{"compound": "HgAs2", "space_group": "Pna21", "system": "on the lattice of ZnAs2", "method": "TASK", "remark": "doubtful", "hole mass (harmonic mean over directions) [m_e]": 0.331}
{"compound": "Sc5Co4Pb", "space_group": "P4/mmm", "method": "mBEEF", "remark": "doubtful: it includes the strain energy of another functional's geometry", "energy of formation [eV per atom]": -0.41}
{"compound": "RbK4CuSb2", "space_group": "R-3m", "method": "AK13", "mean electron mass [electron masses]": 1.20}
{"compound": "V3Mo2", "space_group": "R-3m", "system": "uniaxial [11-20] strain of -3%", "method": "DFT (PBEsol)", "density of states within about 0.2 eV of the Fermi level [states/eV per atom]": 0.798, "energy relative to the unstrained cell [meV/atom]": 7.752, "uniaxial stress, positive in tension [GPa]": -6.216}
{"compound": "CrRh", "space_group": "Pmma", "system": "sheared by +5.4% between the [010] and [001] axes", "method": "DFT (PBEsol)", "density of states within about 0.2 eV of the Fermi level [states/eV per atom]": 1.008, "mean Fermi velocity [10⁵ m/s]": 3.421, "energy relative to the unstrained cell [meV/atom]": 13.82, "shear stress [GPa]": 6.430}
{"compound": "AlGaS2Te", "space_group": "P4_3", "method": "HSE06 hybrid DFT", "density [g/cm³]": 3.690, "mean distance to the nearest neighbour [Å]": 2.341, "lattice constant a [Å]": 7.124, "lattice constant c [Å]": 10.23}
{"compound": "HfZrV4", "space_group": "Cm", "method": "r2SCAN meta-GGA", "volume [Å³ per atom]": 16.4}
{"compound": "Li3AsS3Te", "space_group": "R3m", "method": "DFT (PBEsol)", "energy of formation [eV per atom]": -0.69}
{"compound": "Ag2SiSe3", "space_group": "Cc", "method": "r2SCAN meta-GGA", "remark": "doubtful", "hole mass (harmonic mean over directions) [m_e]": 0.453}
{"compound": "NaIO3", "space_group": "Pm-3m", "method": "r2SCAN meta-GGA", "volume [Å³ per atom]": 13.9, "experiment": "NaIO3 (Pna21): volume = 14.94 Å³/atom (diffraction)"}
{"compound": "CoPt12Pd3", "space_group": "P4/mmm", "method": "EAM (force field)", "remark": "without LO-TO splitting", "top optical phonon [cm⁻¹]": 202}
{"compound": "TiMoFe2As4", "space_group": "Pm", "method": "r2SCAN meta-GGA", "density [g/cm³]": 7.238, "mean distance to the nearest neighbour [Å]": 2.461, "lattice constant a [Å]": 5.870, "lattice constant b [Å]": 3.440, "lattice constant c [Å]": 6.308, "β of the conventional cell [°]": 90.28}